First-principles data

Crystal; Space group; System; Functional; Remark; Result; lab value
alpha-Zr; P6_3/mmc; -; linear response in r²SCAN; -; electron-phonon coupling constant λ (r2SCAN) 0.54; electron–phonon coupling constant = 0.41 (empirical value)
GePb3S4; Pmn2_1; (110) facet; r²SCAN+rVV10; -; surface formation energy 0.4 J m-2; -
perovskite O3TiY; Pnma; -; r2SCAN meta-GGA; -; compression modulus 194 GPa; bulk modulus = 163 GPa (GdFeO3-type perovskite, isothermal, from high-pressure compression)
mercury thallium antimonide (Hg2Tl6Sb); P-62m; -; r2SCAN meta-GGA; -; "density 10.52 g/cm³; ΔE vs. competing phases 9 meV/atom; E_coh per atom 1.80 eV per atom; density of states at the Fermi energy 0.26 per eV per atom"; -
Fe-Co compound Fe3Co7; C2/m; (010) facet; r2SCAN meta-GGA; -; surface formation energy 2.5 J m-2; -
Ho-Rh-In compound Ho4RhIn; F-43m; (110) facet; r2SCAN meta-GGA; -; surface formation energy 1.3 J m-2; -
Sn2SeS; P21/m; -; HSE06 with spin-orbit coupling; -; computed bandgap 0.9 eV; -
GeSe4Zn2; I-4; -; r2SCAN meta-GGA; -; net magnetic moment μ 0.0 μB/atom; -
Ba2In2O5; Ima2; -; HSE06 hybrid DFT; -; computed bandgap 2.3 eV; optical gap = 2.94 eV (at an unstated temperature, by diffuse reflectance spectroscopy, on a polycrystal)
hexagonal InGaO3; P63/mmc; (10-10) surface; r2SCAN meta-GGA; -; surface formation energy 1.2 J m-2; -
potassium indium oxide (K14In4O13); P2_1/c; -; r²SCAN+rVV10; -; "density 3.22 g/cm³; ΔE vs. competing phases 20 meV/atom; E_coh per atom 3.52 eV per atom"; -
indium aluminum nitride (In2AlN3); Cmc2_1; -; r²SCANh; -; E_f -0.6 eV per atom; -
rhodium zirconium silicide (Rh2ZrSi); Cmcm; -; r2SCAN meta-GGA; -; E_f -1.0 eV per atom; -
chalcopyrite AgGaSe2; -; -; r²SCAN+rVV10; -; "density 5.68 g/cm³; ΔE vs. competing phases -29 meV/atom; E_coh per atom 3.40 eV per atom"; density = 5.84 g/cm³ (chalcopyrite, X-ray), cohesive energy = 3.651 eV per atom (mass spectrometry)
scandium iron silicide (ScFe3Si2); Pmmn; (103) facet; r2SCAN meta-GGA; -; vacuum work function 4.0 eV; -
Th2Pd; I4/mcm; (312) surface; r2SCAN meta-GGA; -; surface formation energy 1.3 J m-2; -
monoclinic Ga2O3; -; -; Boltzmann equation in r²SCAN; -; "relative coherence contribution to the lattice thermal conductivity at 300 K (BTE, r2SCAN) 1.76 %; r2SCAN anisotropy ratio (max/min) of the lattice thermal conductivity κ_L at 300 K 1.65; κ_lat along the lowest-conductivity axis (T = 300 K, r²SCAN) 13.47 W/mK; mean fractional phonon linewidth ⟨Γ/ω⟩ at T = 300 K from r²SCAN 1.3 %; direction-averaged lattice contribution to the thermal conductivity at 300 K from Boltzmann transport theory at the r2SCAN level 17.50 W/mK"; thermal conductivity = 21 W/(m K) (β)
quartz-type BPO4; P3121; (01-12) surface; r2SCAN meta-GGA; -; surface formation energy 1.1 J m-2; -
magnesium mercury telluride (Mg2HgTe3); Cmc2_1; -; r2SCAN meta-GGA; -; "density 5.09 g/cm³; ΔE vs. competing phases 13 meV/atom; E_coh per atom 2.54 eV per atom"; -
Cd4SeTe3; Pmm2; -; r2SCAN meta-GGA; -; "EPC constant λ at a p-type doping level of 0.1 holes/atom (r2SCAN) 0.26; Allen–Dynes log-average phonon frequency (0.1 holes/atom, r2SCAN) 5.6 meV; T_c (anisotropic, r2SCAN, 0.1 holes/atom) 0.0 K; r2SCAN superconducting transition temperature at a doping of 0.1 holes per atom 0.0 K"; -
cesium tungsten oxide (Cs2WO4); Pnma; -; r2SCAN meta-GGA; -; ε_∞ (r2SCAN) 2.73; -
Na-Mg-Bi compound NaMgBi2; I4/mmm; -; r²SCAN+rVV10; -; net magnetic moment μ 0.0 μB/atom; -
barium nickel silicide (BaNi2Si2); I4/mmm; (105) facet, non-spin-polarized; r2SCAN meta-GGA; -; surface formation energy 0.8 J m-2; -
Cd2ZnS3; Imm2; -; r2SCAN meta-GGA; -; net magnetic moment μ 0.0 μB/atom; -
mercury zinc telluride (HgZn2Te3); Imm2; -; HSE06 hybrid DFT; -; computed bandgap 1.3 eV; -
Ba7Ir6O19; C2/m; -; r2SCAN meta-GGA; -; net magnetic moment μ 0.0 μB/atom; -
strontium niobium oxide (SrNbO3); Pnma; (001) facet; r2SCAN meta-GGA; -; vacuum work function 2.7 eV; -
MgV3O7; Pnma; -; r²SCAN+U; -; average volume per atom 12 Å3/atom; -
calcium gold phosphide (CaAuP); P6_3/mmc; wavelength: 633, thickness: 10; PBEsol, for the best-conducting or the mean polarisation; above a zero of ε1 at 0.28 eV that is too damped to count; energy ħω_pl of the lowest plasma resonance (highest-conductivity or mean polarisation) 14.01 eV; -
Pd-Ag-Tl compound PdAgTl; P6_3/mmc; -; r²SCAN+rVV10; -; average volume per atom 18 Å3/atom; -
Lu6O12Te; R-3; -; r2SCAN meta-GGA; -; net magnetic moment μ 0.0 μB/atom; -
thallium barium iron oxide (TlBa2FeO5); Ima2; -; r²SCAN+U; -; computed bandgap 0.1 eV; -